First-principles data

Compound	Symmetry	lab value	Theory	Result
Cs2CuF4	Cmce	-	r²SCAN+rVV10	volume 19 Å³/atom
Co2Be3Si	I4/mmm	-	r²SCAN	density 5.33 g/cm³; energy above competing phases 44 meV/atom; cohesive energy 4.54 eV/atom; states at Fermi level 0.24 per eV per atom
Nb2SeI6	C2/c	-	r²SCAN+rVV10	net magnetic moment 0.0 μB/atom
FeN	F-43m	-	r²SCAN	density 5.30 g/cm³; energy above competing phases -106 meV/atom; cohesive energy 4.88 eV/atom
V$_2$TaH	P6$_3$/mmc	-	r²SCAN	density 9.80 g/cm³; energy above competing phases 20 meV/atom; cohesive energy 5.08 eV/atom; states at Fermi level 0.18 per eV per atom
Sn$_4$PdCs$_4$	C2/c	-	PBE	volume 44 Å³/atom
Mn$_3$BeO$_4$	I-42m	-	r²SCAN+U	volume 11 Å³/atom
FeB-type YPt	Pnma	formation enthalpy = -208 kJ/mol (powder, direct synthesis calorimetry at 1473 K)	r²SCAN	formation energy -1.4 eV/atom